{"formula": "YbZnGa", "sg": "P63/mmc", "xc": "r2SCAN", "net magnetization [Bohr magnetons per atom]": 0.00}
{"formula": "ScSiTe", "sg": "P-6m2", "xc": "r²SCAN+rVV10", "E_form [eV atom⁻¹]": -0.74}
{"formula": "Hf2BrCl", "sg": "R3m", "xc": "PBE", "E_form [eV atom⁻¹]": -1.11}
{"formula": "Rb2OsRe2O12", "sg": "I41/a", "xc": "r2SCAN", "V/N [A^3/atom]": 19.8}
{"formula": "Pb3CdO4", "sg": "P63/m", "xc": "r2SCAN", "V/N [A^3/atom]": 22.7}
{"formula": "SrMgGe2O6", "sg": "R3", "xc": "HSE06", "calculated Eg (direct) [eV]": 5.30, "ρ [g/cc]": 5.32, "signed distance to the hull of all other phases (positive above) [meV atom⁻¹]": 152}
{"formula": "TiNb2Ge", "sg": "P42/mmc", "xc": "r2SCAN", "ρ [g/cc]": 7.60, "signed distance to the hull of all other phases (positive above) [meV atom⁻¹]": 113, "cohesive energy [eV atom⁻¹]": 5.71, "electronic density of states at the Fermi level N(EF) [per eV per atom]": 1.22}
{"formula": "beryllium monoxide", "sg": "Pnma", "xc": "r2SCAN", "V/N [A^3/atom]": 7.7, "expt.": "BeO (P63mc): volume = 6.90 Å³/atom (diffraction)"}
{"formula": "Mg2Pd", "sg": "Pnma", "xc": "r²SCAN, for the best-conducting or the mean polarisation", "energy of the lowest-lying plasmon mode for the most conducting or the mean polarization [eV]": 9.51}
{"formula": "CsBiF6", "sg": "R-3", "xc": "r2SCAN", "V/N [A^3/atom]": 18.7, "expt.": "volume = 18.78 Å³/atom (diffraction)"}
{"formula": "orthorhombic perovskite potassium metaniobate", "xc": "r²SCAN, static, by perturbation theory", "static Kurtz–Perry effective NLO coefficient dKP [pm/V]": 14.68, "max. static d_eff (all polarizations parallel) [pm/V]": 20.22}
{"formula": "YPt2", "sg": "Cmcm", "xc": "PBEsol", "resistivity of a square wire of width 8 nm at 300 K [μΩ cm]": 20.8}
{"formula": "LiPbTb3Te3", "sg": "Pm-3m", "xc": "HSE06", "remark": "4f levels left out", "calculated energy gap [eV]": 0.00}
{"formula": "PbSi2O5", "sg": "C2", "xc": "r2SCAN", "ρ [g/cc]": 4.93, "signed distance to the hull of all other phases (positive above) [meV atom⁻¹]": 69}
{"formula": "Ca7Mg5Te4O24", "sg": "R3", "xc": "r2SCAN", "low-frequency dielectric constant": 15.0}
{"formula": "Pb2(CO3)Br2", "sg": "P4/mbm", "xc": "r²SCAN+rVV10", "net magnetization [Bohr magnetons per atom]": 0.00}